Crystal & Space group & System & Method & Result & measured \\
\hline
tetragonal BaS$_2$ (barium disulfide) & I4/mmm, no. 139 & - & PBE0 & computed bandgap energy 3.04 eV & BaS2 (C2/c): band gap 2.72 eV (nanostructure, diffuse reflectance) \\
W2Mo5 & C2/m & -0.5% uniaxial strain along [001] & DFT (PBEsol) & volume per atom 15.4 Å³/atom & - \\
rhombohedral RuNi & R-3m, no. 166 & - & WC & computed bandgap energy 0.00 eV & - \\
monoclinic Mo$_2$HfN$_3$ & C2/m, no. 12 & ε_[010] = +0.8%, uniaxial & DFT (PBE) & volume per atom 10.7 Å³/atom & - \\
orthorhombic MgAgCoSb & Pmn2$_1$, no. 31 & - & DFT (PBE) & ρ$_{calc}$ 7.439 g/cm^3; mean nearest-neighbor separation 2.701 angstrom; lattice parameter a 4.467 angstrom; b 5.736 angstrom; lattice constant c 5.451 angstrom; mean Mg-site bond distance (CN = 6) 2.756 angstrom & - \\
orthorhombic BiOI (bismuth oxyiodide) & Pnma, no. 62 & - & HSE06@PBE & computed bandgap energy 2.82 eV & BiOI (PbFCl type, P4/nmm): band gap 1.8 eV (approximate) \\
trigonal Al$_3$NPAs & P3m1, no. 156 & (0001) biaxial strain, ε = +2% & PBEsol0 & computed lowest direct band-gap energy E$_{dir}$ 0.796 eV & - \\
trigonal W$_2$S$_3$Se & P3m1, no. 156 & - & PBE+D3(BJ) & volume per atom 18.0 Å³/atom & - \\